DFT results

Compound & Symmetry & System & Method & Remark & Result & experiment \\
\hline
AlB4N5 & R3m & - & DFT-r2SCAN & - & mean electron mass 0.50 m_e & - \\
tungsten vanadium sulfide (WVS4) & P-6m2 & - & r2SCAN+rVV10 & - & density of states within about 0.2 eV of the Fermi level 0.141 states/eV per atom; spin polarisation near the Fermi level -57.34 %; largest spin moment on one atom 0.839 μB & - \\
thallium lead copper oxide (Tl2Pb2CuO6) & I4/mmm & - & PET-OMat-S (machine-learned potential) & - & volume 15.4 Å³/atom & - \\
iron selenide (FeSe) & P63/mmc & ε_[1-100] = +1.5%, uniaxial & DFT-PBEsol & - & net moment 0.91 μB/atom & - \\
hafnium zirconium oxide (HfZr5O6) & P-6 & - & PET-OMat-S (machine-learned potential) & - & lowest optical phonon at the zone centre (negative if imaginary) 148.3 cm⁻¹ & - \\
WMoCSi & Pmm2 & +0.5% biaxial strain in the (100) plane & PET-OMAD-S (machine-learned potential) & - & volume 12.8 Å³/atom & - \\
monoclinic HfO2 & P21/c & - & r2SCAN+rVV10 & doubtful: it includes the strain energy of another functional's geometry & energy of formation -3.99 eV/atom & formation enthalpy = -1145 kJ/mol (298 K, Barin thermochemical tables) \\
lithium cobalt fluoride (Li2Co3F8) & R-3m & - & LDA+U & - & net moment 0.69 μB/atom & - \\
aluminum vanadium oxide (AlVO4) & I41/a & - & MS2 & - & hole mass (harmonic mean over directions) 1.520 m_e & - \\
Li2GeO3 & Cmc21 & +1% biaxial strain in the (010) plane & rigid-ion Morse (force field) & - & volume 11.1 Å³/atom & unstrained Li2GeO3 (Cmc21): volume = 10.66 Å³/atom (diffraction) \\
δ-NbN & - & - & WC & - & volume 10.5 Å³/atom & volume = 10.57 Å³/atom (diffraction) \\
cobalt nickel silicide (CoNiSi2) & Pmn21 & - & LAK & - & density of states within about 0.2 eV of the Fermi level 0.299 states/eV per atom & - \\
Rb & Im-3m & ε_[001] = +3%, uniaxial & r2SCAN+D3(BJ) & - & volume 92.2 Å³/atom & unstrained Rb (Im-3m): volume = 88.56 Å³/atom (90 K, diffraction) \\
Ta & Im-3m & - & optB88-vdW & - & density of states within about 0.2 eV of the Fermi level 1.360 states/eV per atom; mean Fermi velocity 5.993 10⁵ m/s & - \\
L10 NiFe & P4/mmm & - & DFT-PBEsol & - & net moment 1.61 μB/atom & Fe0.5Ni0.5 (alloy, Fm-3m): saturation moment per atom = 1.69 μB (experimental value quoted from Swartzendruber et al.) \\
perovskite LaInO3 & - & - & DFT-PBE & - & mean electron mass 0.48 m_e & - \\
Ge3C & C2/m & biaxial ε∥ = +2%, (010) plane & DFT-r2SCAN & - & volume 17.4 Å³/atom & - \\
sodium lanthanum zirconium oxide (NaLaZr2O6) & I-42m & biaxial ε∥ = +1%, (001) plane & PET-MAD-S 1.6+D3(BJ) (machine-learned potential) & - & energy relative to the unstrained cell 2.460 meV/atom; mean in-plane stress, positive in tension 2.880 GPa & - \\
TaW3S7Se & P3m1 & - & GFN1-xTB (tight binding) & - & bulk modulus 62 GPa & - \\
ordered ZnSn0.5Si0.5O3 & R3 & - & rigid-ion Morse (force field) & - & elastic constant C44 41.58 GPa; Poisson's ratio (Hill average) 0.313; longitudinal speed of sound in a polycrystal 6.381 km/s; transverse speed of sound in a polycrystal 3.327 km/s; elastic Debye temperature 512.3 K & - \\
ordered Sn0.5Si0.5C & P-3m1 & - & DFT (LDA) & doubtful: it includes the strain energy of another functional's geometry & energy of formation 0.85 eV/atom & - \\
corundum-type In2O3 & R-3c & - & PW91 & - & volume 13.1 Å³/atom & volume = 12.61 Å³/atom (diffraction) \\
zirconium ruthenium nitride (ZrRu2N3) & I4/mmm & - & optB88-vdW & doubtful: it includes the strain energy of another functional's geometry & energy of formation -0.30 eV/atom & - \\
Ti4CN3 & Pm-3m & - & GFN1-xTB (tight binding) & - & shear modulus (Hill average) 116.5 GPa; Young's modulus (Hill average) 301.8 GPa; elastic constant C11 400.8 GPa; elastic constant C12 168.0 GPa; elastic constant C44 116.6 GPa; Poisson's ratio (Hill average) 0.295 & - \\
nantokite (CuCl) & - & - & DFT-r2SCAN & - & density 4.276 g/cm³; mean distance to the nearest neighbour 2.320 Å; lattice constant a 5.357 Å; mean distance from the Cl site to its 4 nearest neighbours 2.320 Å & density = 4.14 g/cm³ (γ, zincblende), a = 5.416 Å (nantokite) \\
ferroelectric LiNbO3 & R3c & - & DFT (LDA) & - & volume 10.2 Å³/atom & volume = 10.62 Å³/atom (293 K, diffraction) \\
KAuF4 & I4/mcm & - & DFT-PBE & - & calculated smallest direct gap 2.355 eV & - \\
MgZnGeO4 & I212121 & ε_[010] = -1.2%, uniaxial & rigid-ion Morse (force field) & - & volume 12.2 Å³/atom & - \\
AgCuO & Cmcm & -1.5% biaxial strain in the (100) plane & PBE+D3(BJ) & - & hole mass (harmonic mean over directions) 0.939 m_e & - \\
Cd4HgS5 & Imm2 & - & r2SCAN+rVV10 & - & hole mass (harmonic mean over directions) 0.299 m_e & - \\
Y2CrNi5 intermetallic & R3m & - & DFT-PBE & - & largest spin moment on one atom 2.760 μB & - \\
ordered Sc0.5Al0.5N & P-3m1 & +3.6% [1-100]/[0001] shear strain & DFT-PBEsol & - & mean distance to the nearest neighbour 2.106 Å; shortest distance from Sc to its first shell of neighbours 2.167 Å; longest distance from Sc to its first shell of neighbours 2.221 Å & - \\